DFT results

Compound  Symmetry  System  measured  Theory  Remark  Result
Sr$_4$Co$_5$Pd$_3$Sn$_2$Ge$_6$  Fmm2, No. 42  -  -  hybrid DFT (HSE06)  -  density of states within about 0.4 eV of the Fermi energy 0.328 states/eV per atom; spin polarization near E$_F$ -1.65 %; highest spin magnetic moment among all atomic sites 1.962 μB
Zn$_7$CuO$_8$  P4/mmm, No. 123  -  -  WC  -  density of states within about 0.4 eV of the Fermi energy 0.129 states/eV per atom; spin polarization near E$_F$ -10.74 %; highest spin magnetic moment among all atomic sites 0.281 μB
LaMn$_3$O$_4$  Pm-3n, No. 223  -  -  hybrid DFT (HSE06)  -  density of states within about 0.4 eV of the Fermi energy 0.134 states/eV per atom; spin polarization near E$_F$ -71.41 %; G$_{VRH}$ 36.34 GPa; Young's modulus E in the Hill approximation 100.3 GPa; elastic modulus C$_{11}$ 260.9 GPa; elastic modulus C$_{12}$ 77.71 GPa
hematophanite (Pb$_4$Fe$_3$O$_8$Cl)  -  at 3 GPa  Pb4Fe3O8Cl (P4/mmm) at ambient pressure: ordered moment 3.94 μB (for Fe, 10 K, neutron powder diffraction)  mBEEF  -  density of states within about 0.4 eV of the Fermi energy 0.176 states/eV per atom; spin polarization near E$_F$ -70.33 %; highest spin magnetic moment among all atomic sites 4.104 μB
Zr$_3$WSe$_8$  R-3m, No. 166  -  -  DFT (PBEsol)  -  density of states within about 0.4 eV of the Fermi energy 0.445 states/eV per atom
Hf$_4$MoN$_3$  P6$_3$/mmc, No. 194  -  -  mBEEF  -  density of states within about 0.4 eV of the Fermi energy 0.502 states/eV per atom
MgHfPtZn  P4/nmm, No. 129  -  -  HSE12s  -  density of states within about 0.4 eV of the Fermi energy 0.336 states/eV per atom
CaNi$_2$Pd$_2$Ga$_6$  Amm2, No. 38  -  -  DFT (r2SCAN)  -  density of states within about 0.4 eV of the Fermi energy 0.358 states/eV per atom
CrSn$_2$  Fddd, No. 70  -  -  DFT (PBEsol)  -  density of states within about 0.4 eV of the Fermi energy 0.828 states/eV per atom
TaCo$_3$  R-3m, No. 166  -  -  DFT (r2SCAN)  -  density of states within about 0.4 eV of the Fermi energy 0.894 states/eV per atom
HfTiTe$_4$  P2/c, No. 13  -  -  v2-sregTM  -  density of states within about 0.4 eV of the Fermi energy 0.414 states/eV per atom
pentaniobium trisilicide (Nb$_5$Si$_3$)  I4/mcm, No. 140  -  -  vdW-DF2  -  density of states within about 0.4 eV of the Fermi energy 0.438 states/eV per atom
AgGe$_2$Te$_3$  C2/c, No. 15  +2% biaxial strain in the (010) plane  -  SCAN+rVV10  -  density of states within about 0.4 eV of the Fermi energy 0.451 states/eV per atom
GeSi$_{10}$C$_5$  P3m1, No. 156  at 16 GPa  -  LAK  -  density of states within about 0.4 eV of the Fermi energy 0.218 states/eV per atom
MgNiAgIn  P-42m, No. 111  -  -  SCAN+rVV10  -  density of states within about 0.4 eV of the Fermi energy 0.394 states/eV per atom
AgSb$_2$Br$_{12}$  P-1, No. 2  -1.2% biaxial strain in the (001) plane  -  HSE06+D3(BJ)  -  density of states within about 0.4 eV of the Fermi energy 0.236 states/eV per atom
Ba$_2$CaNb$_3$O$_9$  P-3m1, No. 164  -  -  mBEEF  -  density of states within about 0.4 eV of the Fermi energy 0.251 states/eV per atom
gamma′-Ni3Al  Pm-3m  -  ordered moment 0.075 μB (cubic Cu3Au type (L1_2), for Ni, magnetisation)  rMS-RPBEl  -  density of states within about 0.4 eV of the Fermi energy 0.616 states/eV per atom; spin polarization near E$_F$ -43.22 %; highest spin magnetic moment among all atomic sites 0.328 μB
Cu$_2$CoS$_3$  Pmmn, No. 59  -0.5% uniaxial strain along [001]  -  DFT (r2SCAN)  -  density of states within about 0.4 eV of the Fermi energy 0.580 states/eV per atom
CuSc$_4$MnSe$_8$  R3m, No. 160  -  -  hybrid DFT (HSE06)  -  density of states within about 0.4 eV of the Fermi energy 0.140 states/eV per atom; spin polarization near E$_F$ 94.38 %; highest spin magnetic moment among all atomic sites 4.390 μB
Au$_8$InSn$_2$  C2/m, No. 12  -2.25% biaxial strain in the (001) plane, other dimensions held  -  DFT (PBEsol)  -  density of states within about 0.4 eV of the Fermi energy 0.319 states/eV per atom; strain energy 16.63 meV atom⁻¹; half-trace of the in-plane stress tensor (compression negative) -6.801 GPa
Nb$_3$Mn$_5$Co$_3$Zn  P3m1, No. 156  +0.75% uniaxial strain along [0001]  -  DFT (r2SCAN)  doubtful  density of states within about 0.4 eV of the Fermi energy 0.982 states/eV per atom; spin polarization near E$_F$ -14.72 %; highest spin magnetic moment among all atomic sites 2.440 μB
Mn$_2$NbVO$_8$  P2/m, No. 10  -  -  DFT (r2SCAN)  -  density of states within about 0.4 eV of the Fermi energy 0.243 states/eV per atom; spin polarization near E$_F$ 96.95 %; highest spin magnetic moment among all atomic sites 3.345 μB
BaPb$_2$Ag$_3$O$_6$  C2/m, No. 12  -  -  DFT (LDA)  -  density of states within about 0.4 eV of the Fermi energy 0.352 states/eV per atom